HfPtS4 [P2/m] was studied in rev-vdW-DF2, where its conduction-band effective mass equals 0.42 m₀.
Within CHGNet 0.3.0 (machine-learned potential), RuIr [P-6m2] (-2.4% isotropic strain within the (0001) plane) is found to have a lowest zone-center optical phonon frequency (negative if imaginary) of 109.8 cm^-1.
Sn2SSe [R-3m] (-1.5% biaxial strain in (11-20), no Poisson relaxation) was studied in DFT-PBEsol (remark: without LO-TO splitting), where its highest-frequency Γ mode without LO–TO splitting equals 190 cm^-1.
orthorhombic silicon diselenide (+3% isotropic strain within the (100) plane) was studied in r2SCAN+D3(BJ), where its lowest zone-center optical phonon frequency (negative if imaginary) equals 51.03 cm^-1.
Within PET-OMAD-S (machine-learned potential), CuBiOTe [P4/nmm] ([001] axis strained uniaxially by +1.5%) is found to have a total energy per atom referenced to zero strain of 0.844 meV atom⁻¹ and an applied uniaxial stress (σ > 0 for tension) of 0.996 GPa.
InAlO3 [R3m] was studied in DFT-r2SCAN (remark: doubtful), where its mean bond length between the In site and its 3 nearest neighbours equals 2.209 Å.
titania [Pnma] (+1.5% isotropic strain within the (001) plane) was studied in DFT-PBE, where its total energy per atom referenced to zero strain equals 0.570 meV atom⁻¹ and its mean in-plane normal stress in the tension-positive convention equals 0.570 GPa.
scandium(III) oxide [C2/m] was studied in rigid-ion Morse (force field), where its atomic volume equals 12.2 A^3/atom. Experimentally, Sc2O3 (Ia-3) has a volume of 11.89 Å³/atom (296 K, diffraction).
An isolated sheet of TiVO4 (uniaxial strain of +1.5% in the sheet plane, transverse to the shortest primitive vector, no Poisson relaxation) was studied in DFT-PBE, where its vacuum work function equals 6.28 eV.
Within rev-vdW-DF2, HfSnS3Se [Cm] (+1% isotropic strain within the (001) plane) is found to have an atomic volume of 23.9 A^3/atom.
Within WC, an isolated sheet of Zn2PBr (remark: without LO-TO splitting) is found to have a highest-frequency Γ mode without LO–TO splitting of 379 cm^-1.
Within SevenNet-l3i5 (machine-learned potential), YBiAl2O6 [I-42m] (remark: without LO-TO splitting) is found to have a highest-frequency Γ mode without LO–TO splitting of 732 cm^-1.
Within DFT (LDA), HfTiGe2 [Pmma] (-0.75% isotropic strain within the (001) plane) is found to have an electronic density of states near the Fermi level (within about 0.2 eV) of 0.427 states/eV per atom, a total energy per atom referenced to zero strain of 1.561 meV atom⁻¹ and a mean in-plane normal stress in the tension-positive convention of -2.192 GPa.
Within DFT (LDA), CdZnTe2 [R3m] (-0.75% biaxial strain in the (0001) plane) (remark: without LO-TO splitting) is found to have a highest-frequency Γ mode without LO–TO splitting of 183 cm^-1.
Within DFT-r2SCAN, Ru2GeSi [P4/mmm] is found to have an atomic volume of 13.0 A^3/atom.
CoPdSi4 [P4/mmm] was studied in DFT (LDA), where its atomic volume equals 13.8 A^3/atom.